Calculated properties

According to r²SCAN+rVV10, Cl6 Hg1 Pa1 Sr1 [P-31c] has a volume of 36.0 Å³/atom.
At the r2SCAN level, Ag1 Y1 Zn11 [C2/m] shows a volume of 15.5 Å³/atom.
According to r2SCAN, Cs4RbK3F8 [R-3m] has a volume of 23.2 Å³/atom.
According to r2SCAN, Au6 Ti1 Y1 [Pmm2] has a volume of 18.4 Å³/atom.
At the r2SCAN level, Hg4 Li1 Mg1 Sc2 [R-3m] shows a volume of 20.0 Å³/atom.
According to r²SCAN+U, Cr1 O3 V1 [P1] has a volume of 9.9 Å³/atom.
At the r²SCAN+U level, Cu2 Mn3 O8 [C2/m] shows a volume of 10.1 Å³/atom. When Cu2 Mn3 O8 (C2/m) is measured, the volume is 10.04 Å³/atom (diffraction).
At the r²SCAN+rVV10 level, C30H24Cl2CuN4O2 [P-1] shows a volume of 10.2 Å³/atom.